According to PBE, ordered Al₀.₅In₀.₅N (space group P3m1) (remark: doubtful) has a static dielectric constant of 11.4.

At the PBE level, ordered Ge₀.₅Si₀.₅O₂ (space group Cc) ((001) in-plane biaxial strain of +1.6%) shows a V/N of 16.6 A^3/atom.

According to PBE, Ba₂ZrSnO₆ (space group P4/mmm) has an electron band mass of 0.30 m_e.

According to r²SCAN, HfCo6Ge4Si2 (space group P-6m2) (-2% biaxial strain in the (11-20) plane) has a V/N of 12.1 A^3/atom.

At the PET-OMat-S (machine-learned potential) level, a nanosheet of GeBi₂Te₄ (biaxial strain ε∥ = +3%) (remark: without LO-TO splitting) shows a highest optical phonon frequency at Γ of 136 cm-1.

According to PBEsol, Li₆GeWS₈ (space group P-42m) (remark: doubtful: the gap is so narrow that the bands may be crossed or inverted) has a theoretical minimum direct band gap of 0.342 eV.

At the MACE-MPA-0 (machine-learned potential) level, CaAl2ZrO6 (space group R32) shows a formation enthalpy of -3.18 eV per atom.

According to SevenNet-l3i5+D3(BJ) (machine-learned potential), SnO₂ (space group I-42d) has a V/N of 22.2 A^3/atom. Experimentally, SnO2 (P42/mnm) has a volume of 11.91 Å³/atom (diffraction).

According to EAM (force field), Ni2Cu3Al (space group Pm) (-2.4% biaxial strain in the (001) plane) has an energy relative to the unstrained structure of 9.936 meV per atom and an avg. in-plane stress (+ = tension) of -5.935 GPa.

According to SevenNet-0 (machine-learned potential), NbN (space group P-62m) has a formation enthalpy of -0.88 eV per atom. When NbN (phase not stated) is measured, the formation enthalpy is -59 kcal/mol (298 K).

According to PBEsol, RuPd2NiSi4 (space group Pm) (+1.2% uniaxial strain along [100]) has a maximum first-shell bond length around nickel of 2.431 Å and an average lateral strain of -0.478 %.

At the PBEsol level, Si₇Ge₃Sn₄ (space group Imm2) (uniaxial strain ε = +0.5% along [010]) shows a theoretical bandgap of 0.00 eV.

At the r²SCAN level, Sc2AlGa3N6 (space group P2/m) (on the lattice of Sc2AlIn3N6) shows an avg. NN distance rNN of 2.094 Å and a mean distance d_avg of the 6 nearest atoms from the Ga site of 2.272 Å.

At the PBEsol level, ZrTiO4 (space group P-4m2) (at 10 GPa) (remark: without LO-TO splitting) shows a highest optical phonon frequency at Γ of 708 cm-1. Measurements on ZrTiO4 (zirconium titanate, Zr/Ti disordered, Pbcn) at ambient pressure find a highest zone-centre phonon of 790 cm⁻¹ (powder, Raman spectroscopy).

At the PBE0@PBE level, a sheet of SnSe2 (on the lattice of ZrSe2) shows a theoretical bandgap of 2.00 eV.

At the PBEsol level, delafossite CuGaO2 (space group R-3m) shows an electron band mass of 0.47 m_e.

According to RPBE, KYHf₂O₆ (space group Amm2) has a formation enthalpy of -3.12 eV per atom.

At the PET-OMat-S (machine-learned potential) level, gamma′-Fe4C (space group Pm-3m) (+3% biaxial strain in the (001) plane, other dimensions held) shows an energy relative to the unstrained structure of 23.38 meV per atom and an avg. in-plane stress (+ = tension) of 10.40 GPa.

At the PBEsol level, HgZnPt2F12 (space group P-1) shows a GH of 22.01 GPa, a Young's modulus (Voigt–Reuss–Hill average) of 58.10 GPa, a Hill-averaged Poisson ratio of 0.320, a longitudinal wave velocity of the polycrystalline aggregate of 3.412 km/s and a transverse sound velocity vt of the polycrystalline aggregate of 1.757 km/s.

According to HSE06@PBE, cristobalite-type BAsO₄ has a theoretical minimum direct band gap of 6.888 eV.

According to PBEsol0, hexagonal K₃Sb has a theoretical bandgap of 1.64 eV. When it is measured, the band gap is 1.1 eV (hexagonal, Na3As type, n-type).

According to PBE, Sn₃Al (space group P4/mmm) (remark: doubtful: the cell's symmetry or starting geometry may have kept it from a lower structure) has a formation enthalpy of 0.13 eV per atom.

At the r²SCAN level, ordered Sc₀.₅In₀.₅N (space group C2/m) (remark: doubtful: it includes the strain energy of another functional's geometry) shows a formation enthalpy of -1.02 eV per atom.

According to r²SCAN, MgO (space group Fm-3m) ((001) in-plane biaxial strain of +1%) has an electron band mass of 0.36 m_e.